crystal  symmetry  system  experimental value  functional  remark  result
PtCoSi  F-43m  -  -  r2SCAN meta-GGA  -  near-Fermi-level density of states (DOS, window half-width ≈ 0.2 eV) 1.049 states/eV per atom; mean Fermi velocity ⟨vF⟩ 2.871 10⁵ m/s
ZrVO4  Pmc21  spins ferromagnetic  -  DFT (PBE)  doubtful: it includes the strain energy of another functional's geometry  E_f -2.78 eV atom⁻¹
WMoS2Se2  P-6m2  +3% biaxial strain in the (0001) plane  -  PET-OMAD-S+D3(BJ) (machine-learned potential)  -  lowest zone-centre optic mode frequency (negative when imaginary) 33.29 1/cm
Ge5S2Se2Te  R-3m  -  -  PW91  doubtful: so small a gap may close between the k-points  calculated Eg 0.02 eV
Cu2CdSnO4  I4mm  at 10 GPa  -  r2SCAN+D3(BJ)  -  lattice constant a 5.460 Å; c lattice constant 6.045 Å; density 7.782 g/cm3; average nearest-neighbor distance 2.027 Å; shortest Cd–neighbor distance in the first coordination shell 2.377 Å; maximum distance from Cd to its first-shell neighbors 2.377 Å
IrOTe  P3m1  -  -  MACE-MPA-0 (machine-learned potential)  -  elastic stiffness coefficient c11 96.07 GPa; elastic stiffness coefficient c12 64.44 GPa; elastic stiffness coefficient c13 31.44 GPa; elastic stiffness coefficient c33 47.12 GPa; elastic stiffness coefficient c44 -8.80 GPa
Ga7AlP3As5  Cm  +1.6% biaxial strain in the (001) plane  -  PBE0@PBE  -  calculated lowest direct bandgap 2.200 eV
MgSn5O6  Cm  -  -  r2SCAN meta-GGA  -  harmonic mean of the directional hole effective masses 0.784 m_0
ordered In0.25Ga0.75N  P3m1  -  In0.25Ga0.75N (alloy, P63mc): band gap 2.55 eV (film, 105 nm, 295 K, optical transmission)  DFT (PBE)  -  calculated lowest direct bandgap 0.404 eV
SnBiSbTe4  R3m  -  -  DFT-LDA  -  mean atomic volume 31.0 Å³ per atom
Fe9CoPtPd  Pm  -0.8% uniaxial strain along [001]  -  DFT (PBEsol)  -  net spin moment 2.20 Bohr magnetons per atom
BaAl2PbO6  P4/mmm  -  -  MACE-MPA-0 (machine-learned potential)  -  Hill-averaged shear modulus GH 50.18 GPa; Hill Young's modulus EH 133.4 GPa; elastic stiffness coefficient c11 168.6 GPa; elastic stiffness coefficient c12 127.4 GPa; elastic stiffness coefficient c13 96.35 GPa; elastic stiffness coefficient c33 192.4 GPa